MACE-MPA-0 (machine-learned potential) predicts that RuCoSi2 (P21) has a cell volume per atom of 12.1 Å3/atom.
GW (G0W0@PBE) predicts that A-type yttrium sesquioxide (at a pressure of 5 GPa) has a calculated energy band gap of 5.85 eV. When Y2O3 (cubic, Ia-3) at ambient pressure is measured, the band gap is 5.6 eV.
LDA predicts that ordered Cd0.5Zn0.5S0.5Se0.5 (Pmm2, orthorhombic) (ε_biax = +2% in the (010) plane) has a total energy per atom referenced to zero strain of 6.130 meV per atom and an average in-plane stress (tensile positive) of 2.103 GPa.
PBE predicts that Cr2F5 (C2/c) has an a-axis lattice constant of 8.058 Å, a lattice parameter b of 7.517 Å, a c-axis lattice parameter of 7.209 Å, a crystal density of 3.537 g cm⁻³, a mean nearest-neighbour distance of 1.940 Å and an interaxial angle β in the conventional cell of 121.2 °. Measurements on it find a = 7.753, b = 7.523, c = 7.448 Å (2 K, neutron powder diffraction, on the paper's own axes).
PET-MAD-S 1.6+D3(BJ) (machine-learned potential) gives AlH3 (R-3c) (at 3 GPa) (remark: without LO-TO splitting) a highest-frequency Γ mode without LO–TO splitting of 2117 cm^-1.
PBE gives WN (tungsten mononitride) (P6_3mc, hexagonal) a density of electronic states g(E) within roughly 0.2 eV on either side of the Fermi level of 0.701 states/eV per atom and a mean Fermi speed of 3.828 10⁵ m/s.
PBE+D3(BJ) gives Nb3ReS8 (R3m, rhombohedral) a crystal density of 5.581 g cm⁻³, a mean nearest-neighbour distance of 2.414 Å, an a-axis lattice constant of 6.497 Å, a c-axis lattice parameter of 17.61 Å and an average nearest-neighbor distance at the 6-coordinate Re site of 2.402 Å.
r2SCAN gives V3PdCd8 (P4/mmm) (remark: not the ground state; doubtful: it includes the strain energy of another functional's geometry) an E_f of 0.10 eV/atom.
rev-vdW-DF2 predicts that ZnGeO2 (Cmc2_1, orthorhombic) has a cell volume per atom of 11.9 Å3/atom.
PET-OMat-S (machine-learned potential) predicts that TaSi5C6 (P31m, trigonal) has a cell volume per atom of 11.1 Å3/atom.
r2SCAN gives LaYSc2O6 (P4/mmm) a calculated energy band gap of 3.03 eV.
PBE gives Ba3SeTe2 (P-6m2, hexagonal) (P-6m2 ordering, 19% unlike pairs) (remark: doubtful: it includes the strain energy of another functional's geometry) an E_rel (reference: P-6m2 ordering, 38% unlike pairs) of -12.17 meV per atom.
PBEsol gives ScHfFe4 (F-43m, cubic) an E_f of -0.34 eV/atom.
PBEsol gives B3N2As (P3m1, trigonal) (cell parameters taken from B3N2P) a density of electronic states g(E) within roughly 0.2 eV on either side of the Fermi level of 0.097 states/eV per atom.
BLYP gives Co5Ag6Au (P3m1, trigonal) (cell parameters taken from Co5Ag6Cu) a density of electronic states g(E) within roughly 0.4 eV on either side of the Fermi level of 0.774 states/eV per atom, a spin polarisation in the vicinity of the Fermi level of -62.66 % and a max. atomic spin moment m_s of 1.761 μB.
LDA gives GaN (gallium mononitride) a C33 of 402.5 GPa, a C44 of 94.63 GPa, a Poisson's ratio from the Hill-averaged bulk and shear moduli of 0.264, a H_V (empirical estimate) of 16.82 GPa, a longitudinal wave speed c_L in a polycrystal of 7.488 km/s and a S-wave velocity of the polycrystalline material of 4.241 km/s. In the lab, GaN (P63mc) shows a C33 of 398 GPa (wurtzite), a C44 of 105 GPa (298 K), a Poisson's ratio of 0.183 (298 K), a microindentation hardness of 10.2 GPa (wurtzite), a longitudinal speed of sound of 7.799 km/s (single crystal, average of measured single-crystal elastic constants) and a transverse speed of sound of 4.444 km/s (single crystal, average of measured single-crystal elastic constants).
SCAN gives TaVW2 (Pmmm, orthorhombic) an E_f of -0.06 eV/atom.
PBE gives Pb2FeTaO6 (lead ferrotantalate) (Pmm2, orthorhombic) (ε_biax = +2% in the (010) plane) (remark: not the ground state) an a-axis lattice constant of 4.061 Å, a lattice parameter b of 8.129 Å, a c-axis lattice parameter of 4.148 Å, a crystal density of 9.062 g cm⁻³, a mean nearest-neighbour distance of 2.042 Å and a shortest Pb–neighbor distance in the first coordination shell of 2.434 Å.
HSE06 gives ScB3Sb4 (Imm2, orthorhombic) (at a pressure of 3 GPa) a calculated energy band gap of 0.00 eV.
r2SCAN+rVV10 predicts that Sc2TaVO8 (I-4, tetragonal) (ε_biax = +1.5% in the (001) plane) (remark: doubtful) has a m_e* of 3.59 m0.
GW (G0W0@PBE) gives smithsonite (ZnCO3) (R-3c) a calculated energy band gap of 6.18 eV.
PET-OMat-S (machine-learned potential) gives Ba2FeNbO6 (barium ferroniobate) (P4/mmm, tetragonal) (ε_[001] = +3.6%, uniaxial) (remark: not the ground state) a total energy per atom referenced to zero strain of 7.698 meV per atom and an axial stress under uniaxial loading (tensile positive) of 4.657 GPa.
PBEsol gives AlVGe2 (R3m, rhombohedral) (at a pressure of 5 GPa) a mean Fermi speed of 2.346 10⁵ m/s.
PBEsol+SOC predicts that TiGe (F-43m, cubic) (remark: doubtful: the gap is so narrow that the bands may be crossed or inverted) has a calculated minimum direct energy gap of 0.103 eV.